With RS-DDH, we obtain for S2 Se1 Zn3 [P-4m2] a computed smallest direct gap of 3.042 eV. Calculations on wolframite-type GaTaO4 [P2/c] (+2.4% biaxial strain in the (001) plane) with GW (G0W0@HSE06) yield a computed smallest direct gap of 5.865 eV. Calculations on pyrophyllite dehydroxylate (Al2Si4O11) (biaxial ε∥ = +2.25%, (001) plane) with HSE06+D3(BJ) yield a computed smallest direct gap of 6.018 eV, an energy relative to the unstrained cell of 12.61 meV/atom and a mean in-plane stress, positive in tension of 7.294 GPa. Calculations on Ge2 Hf1 O8 Ti1 [I-4] with PBEsol yield a computed smallest direct gap of 2.701 eV. Calculations on columbite titanium(IV) oxide (biaxial ε∥ = -1%, (001) plane) with TPSS yield a computed smallest direct gap of 2.916 eV. As measured, unstrained TiO2 (anatase, I41/amd) has a smallest direct gap of 3.98 eV (experiment quoted from earlier work). With PBE0, we obtain for Sc2O2S (scandium oxysulphide) [C2/c] a computed smallest direct gap of 4.482 eV. With HSE06, we obtain for LuSb2O4Cl [P4/mmm] (+2.4% biaxial strain in the (100) plane, other dimensions held) a computed smallest direct gap of 2.516 eV. With MS-B86bl, we obtain for Ga1 Na1 Se2 [I-42d] a computed smallest direct gap of 2.328 eV. With HSE06, we obtain for Ga1 In1 Mg1 Te4 [I-4] a computed smallest direct gap of 2.115 eV and a hole mass (harmonic mean over directions) of 0.306 m_e. Calculations on ZrS2 (zirconium disulphide) [R-3m] (+2% (0001) biaxial strain, out-of-plane dimension fixed) with HSE06+D3(BJ) yield a computed smallest direct gap of 2.317 eV. Calculations on SrTiSi2O7 [Cmcm] (+1.5% uniaxial strain along [001], other dimensions held) with r2SCAN yield a computed smallest direct gap of 4.279 eV. Calculations on F2 Mn2 O1 Sr2 Te2 [I4/mmm] (uniaxial strain ε = -0.5% along [110]) with sX-LDA yield a computed smallest direct gap of 2.757 eV and a largest spin moment on one atom of 4.662 μB. With HSE06, we obtain for tetragonal barium dioxide [I4/mmm] (+2.4% shear deformation between [001] and [110]) a computed smallest direct gap of 3.850 eV. Calculations on MgHgS2 [P3m1] (+1.5% uniaxial strain along [1-100]) with HSE06 yield a computed smallest direct gap of 1.468 eV, an energy relative to the unstrained cell of 0.911 meV/atom and a uniaxial stress, positive in tension of 0.810 GPa. With r2SCAN+SOC, we obtain for Fr1 Se2 Y1 [R-3m] a computed smallest direct gap of 2.517 eV. With rSCAN, we obtain for ScAlN2 [Pmmn] (+1.5% uniaxial strain along [100]) a computed smallest direct gap of 1.310 eV. Calculations on As1 Lu1 O8 P1 Y1 [I-4m2] (at the lattice parameters of YLuVAsO8) with DD-RSH-CAM yield a computed smallest direct gap of 8.243 eV. Calculations on ZnS (zinc monosulfide) [P3m1] (biaxial ε∥ = +1%, (11-20) plane) with r2SCAN+rVV10 yield a computed smallest direct gap of 2.595 eV. Measurements on unstrained ZnS (zinc blende, F-43m) find a band gap of 3.7 eV. Calculations on SiN2 [Pa-3] (+2.4% biaxial strain in the (001) plane) with PBE0 yield a computed smallest direct gap of 7.825 eV. With evGW0@r2SCAN, we obtain for Ag1 Se4 Sr2 Y1 [P2/m] (at p = 4 GPa) a computed smallest direct gap of 2.430 eV. Calculations on chalcopyrite CdGeP2 [I-42d] (-0.5% biaxial strain in the (001) plane) with PBE0 yield a computed smallest direct gap of 2.385 eV, an energy relative to the unstrained cell of 0.371 meV/atom and a mean in-plane stress, positive in tension of -0.532 GPa. Measurements on unstrained CdGeP2 (I-42d) find a band gap of 1.8 eV. Calculations on β-cristobalite AlPO4 [F-43m] with HSE06 yield a computed smallest direct gap of 7.136 eV. With GAM, we obtain for Cd3 Mg1 Se1 Te3 [R3m] a computed smallest direct gap of 0.667 eV. With RS-DDH, we obtain for Al1 La1 O8 Ta2 [P2/m] a computed smallest direct gap of 4.494 eV. Calculations on Cd4 Se2 Sn1 Te3 [R3m] (at the lattice parameters of Pb4SnSe2Te3) with HSE06 yield a computed smallest direct gap of 0.578 eV. With HSE06, we obtain for ZrO2 [C2/m] a computed smallest direct gap of 6.167 eV. In the lab, ZrO2 (monoclinic, P21/c) shows a smallest direct gap of 5.3 eV (electron energy loss spectroscopy). With SOGGA11-X, we obtain for Be4 O1 Se3 [P-43m] (uniaxial strain ε = -1% along [110]) a computed smallest direct gap of 4.441 eV. With HSE06, we obtain for Ga4 O8 Si1 [C2/m] (+4.5% (001) biaxial strain, out-of-plane dimension fixed) a computed smallest direct gap of 3.744 eV. Calculations on LuSc3N4 [P-6m2] with MS-B86bl yield a computed smallest direct gap of 1.319 eV. Calculations on Ru2 Si1 Zr1 [Fm-3m] with HSEsol yield a computed smallest direct gap of 0.988 eV. Calculations on beta-trisilicon tetranitride (uniaxial strain ε = -0.75% along [11-20]) with MS1 yield a computed smallest direct gap of 5.192 eV. In the lab, unstrained Si3N4 (γ, spinel, Fd-3m) shows a band gap of 5.05 eV. Calculations on SrCaSn2O6 [Imm2] with LDA yield a computed smallest direct gap of 2.175 eV.